formula	symmetry	case	functional	remark	result	experimental value
HgZnCu4Ge2S2Se6	#8	-	SevenNet-l3i5+D3(BJ) (machine-learned potential)	-	ΔHf -0.30 eV atom⁻¹	-
alpha-NiMoO4	C2/m	+0.8% biaxial strain in the (100) plane	hybrid DFT (HSE06)	-	calculated band gap Eg 4.19 eV	unstrained NiMoO4 (C2/m): optical gap 2.81 eV (powder, UV-Vis diffuse reflectance)
ZnHf5	#123	-	MACE-MPA-0 (machine-learned potential)	-	incompressibility 113 GPa	-
Co2BaSi2	#139	-	DFT-PBEsol	-	calculated band gap Eg 0.00 eV	-
Mg5CaSe6	#12	(100) in-plane biaxial strain of +0.8%	PET-MAD-S 1.6 (machine-learned potential)	-	atomic volume 21.7 Å³/atom	-
Sc3Sn	Pm-3m	-	hybrid DFT (HSE06)	-	ΔHf -0.41 eV atom⁻¹	-
Al3Ni	#47	-	SCAN	-	density of states within about 0.2 eV of the Fermi energy 0.358 states/eV per atom; ⟨vF⟩ 8.209 10⁵ m/s	-
ZnHg2CdTe4	#82	+1.6% biaxial (001) strain at constant perpendicular cell length	Stillinger-Weber (force field)	-	E_strain 5.016 meV atom⁻¹; mean biaxial stress (tension positive) 1.514 GPa	-
MgIn2N	P63/mmc	-	DFT (r2SCAN)	-	density ρ 6.086 g cm⁻³; average nearest-neighbor distance ⟨dNN⟩ 2.546 angstrom; lattice constant a 3.352 angstrom; cell parameter along the c axis 15.03 angstrom; average nearest-neighbor distance at the 3-coordinate In site 2.371 angstrom	-
CdMo2C	#160	-	PET-OMAD-S (machine-learned potential)	-	incompressibility 154 GPa	-
MoTa2Si2	#127	-	hybrid DFT (HSE06)	-	density of states within about 0.2 eV of the Fermi energy 0.412 states/eV per atom; Voigt–Reuss–Hill shear modulus 136.6 GPa; aggregate Young's modulus Y (VRH) 343.7 GPa; elastic stiffness constant C11 428.3 GPa; elastic stiffness constant C12 146.0 GPa; elastic stiffness constant C13 169.2 GPa	-
Bi5SiS4	#87	-	DFT-PBEsol	-	lowest zone-centre optic mode frequency (negative when imaginary) -36.96 cm^-1	-
CO2	#136	-	MACE-MPA-0+D3(BJ) (machine-learned potential)	doubtful: it relaxed to a cell whose proportions differ from the given one's by over 8%	atomic volume 17.1 Å³/atom	CO2 (Pa-3): volume 14.82 Å³/atom (150 K, diffraction)
In2YRbI6	#146	-	hybrid DFT (HSE06)	-	calculated band gap Eg 3.29 eV	-
InLi8	#139	-	DFT (r2SCAN)	-	ΔHf -0.14 eV atom⁻¹	-
Ga2Au3PdCa2	#156	-	DFT (r2SCAN)	-	density of states within about 0.2 eV of the Fermi energy 0.449 states/eV per atom	-
PtLaGe	#194	lattice fixed to that of LaCuGe	TM	-	density of states within about 0.2 eV of the Fermi energy 0.953 states/eV per atom	-
Pb2SeTe	#74	-	HSEsol	-	calculated band gap Eg 0.48 eV	PbSe0.5Te0.5 (alloy, Fm-3m): band gap 0.3 eV (300 K, optical gap)
GeSiC	#119	(001) in-plane biaxial strain of +3%	hybrid DFT (HSE06)	-	calculated direct gap Eg,dir 0.660 eV	-
Sn6CuLa2	#38	-	PET-OMAD-S (machine-learned potential)	-	ΔHf -0.51 eV atom⁻¹	-
CrB3	#166	lattice fixed to that of MoB3	SevenNet-0 (machine-learned potential)	-	elastic stiffness constant C44 48.48 GPa; νH 0.187; speed of sound (longitudinal, polycrystalline) 6.732 km s⁻¹; isotropic aggregate VS 4.176 km s⁻¹; Debye temperature from elastic wave velocities 653.1 K	-
PbZrSi2O7	C2	-	DFT (r2SCAN)	-	ΔHf -2.94 eV atom⁻¹	-
Al4InN2As3	#119	-	DFT (LDA)	-	incompressibility 98 GPa	-
Al4InPSb4	#82	at p = 0.5 GPa	hybrid DFT (HSE06)	-	atomic volume 27.9 Å³/atom	-